Simulation summary

We ran rev-vdW-DF2 on monoclinic Pt₂MoS₅Te (Cm) and found that its volume is 20.8 Å³ per atom.
When orthorhombic USeTe (Pnma) is calculated with PET-OMat-S (machine-learned potential), the volume is 26.1 Å³ per atom.
We ran PBEsol on Mg2Mn2TeSe3 (Fmm2) (remark: not the ground state) and found that its volume is 26.8 Å³ per atom.
We ran LDA on monoclinic ZnPI (P2₁/m) and found that its volume is 25.3 Å³ per atom.
We ran HSE12s on tetragonal PbInZn₄Hf₆ (I4/mmm) and found that its volume is 19.7 Å³ per atom.
We ran PET-OMAD-S (machine-learned potential) on tetragonal InAg₄Sc₅ (P4/mmm) and found that its volume is 19.8 Å³ per atom.
When monoclinic Al₄CuGdGe₂ (C2/m) is calculated with PBEsol, the volume is 18.6 Å³ per atom.
When tetragonal PbIn₂F₄ (I4/mmm) is calculated with LDA, the volume is 17.6 Å³ per atom.
We ran MACE-MPA-0 (machine-learned potential) on cubic Ti₃Si (Pm3̄n) and found that its volume is 15.1 Å³ per atom.
We ran r²SCAN+SOC on ScPdGa (Pnma) and found that its volume is 17.2 Å³ per atom.
When tetragonal ordered SrAu₂Sn₀.₅Ge₁.₅ (P4̄m2) is calculated with PET-OMAD-S (machine-learned potential), the volume is 21.8 Å³ per atom.
We ran HSE03 on orthorhombic Ni₇V (Amm2) and found that its volume is 10.6 Å³ per atom.
When tetragonal KHBr₂ (I4/mcm) is calculated with HSE06, the volume is 28.9 Å³ per atom.
We ran HSE06 on Ta2PtCoCu2Al2 (P-4m2) and found that its volume is 14.1 Å³ per atom.
Experimentally, KTaO3 (Pm-3m) has a volume of 12.69 Å³/atom (298 K, diffraction). When KTaO3 (R-3) is calculated with r²SCAN+rVV10, the volume is 15.0 Å³ per atom.
When tetragonal Cu₄AgLi₃Ba₄As₈ (I4̄2m) is calculated with PBEsol, the volume is 20.3 Å³ per atom.
When tetragonal ordered Mg₀.₅Zn₀.₂₅Cd₀.₂₅S₀.₇₅Se₀.₂₅ (P4/mmm) is calculated with rMS-RPBEl, the volume is 19.3 Å³ per atom.
We ran r²SCAN+SOC on tetragonal Au₄PtPdCa (I4̄m2) and found that its volume is 18.4 Å³ per atom.
When monoclinic Al₅Cu₂RuAgNi (Cm) is calculated with PBEsol, the volume is 14.2 Å³ per atom.
We ran MACE-MPA-0 (machine-learned potential) on orthorhombic ordered TiTa₀.₅Nb₁.₅Mo₅ (Pmmm) and found that its volume is 16.4 Å³ per atom.
When monoclinic Hf₃BSe₃ (P2₁/m) is calculated with SevenNet-l3i5 (machine-learned potential), the volume is 20.0 Å³ per atom.
We ran r2SCAN on Zr5TiGa2C2 (Amm2) and found that its volume is 17.2 Å³ per atom.
When monoclinic ZnBeS₂ (Cm) is calculated with PBEsol (remark: doubtful: it relaxed to a cell whose proportions differ from the given one's by over 8%), the volume is 16.7 Å³ per atom.
We ran HSE06 on rhombohedral LaBiO₃ (R3c) and found that its volume is 17.7 Å³ per atom.
We ran PBEsol on CsTlO2 (C2/m) and found that its volume is 18.0 Å³ per atom.
When Hf3PTe3 (P21/m) is calculated with r2SCAN, the volume is 25.0 Å³ per atom.
As measured, SnZrS3 (Pnma) has a volume of 23.63 Å³/atom (295 K, diffraction). We ran r2SCAN on SnZrS3 (Pnma) and found that its volume is 24.9 Å³ per atom.
When triclinic CdCu₂SiS₂Se₂ (P1) is calculated with PET-MAD-S 1.6+D3(BJ) (machine-learned potential), the volume is 20.3 Å³ per atom.
When trigonal SrSbAsO₆ (P312) is calculated with PBEsol, the volume is 13.5 Å³ per atom.
We ran r2SCAN on tetragonal AlZnY₄ (P4/mmm) and found that its volume is 26.9 Å³ per atom.
We ran SevenNet-l3i5 (machine-learned potential) on orthorhombic Au₂Ni₅Ir (Immm) and found that its volume is 13.2 Å³ per atom.
We ran r2SCAN on cubic Pb₃SrO₄ (Pm3̄m) and found that its volume is 17.6 Å³ per atom.